DFT results

When NaLiTaVO6 in R3 ((11-20) biaxial strain, ε = +2.4%) is calculated with GLLB-SC (remark: doubtful), the electron effective mass is 2.44 m_e.
We ran DFT (PBE) on ordered Hf0.75Zr0.25S1.5Se0.5 in Pm and found that its electron effective mass is 0.47 m_e.
Experimentally, W0.5Mo0.5S2 (alloy, P63/mmc) at ambient pressure has a band gap of 1.4 eV (photoluminescence at ambient conditions). We ran hybrid DFT (HSE06) on ordered W0.5Mo0.5S2 in Pmma (at 4 gigapascals) and found that its calculated band gap is 1.08 eV.
We ran DFT (PBE) on ordered In0.5Ga0.5P0.5Sb0.5 in R3m (+2.25% shear deformation between [0001] and [1-100]) and found that its calculated band gap is 0.00 eV.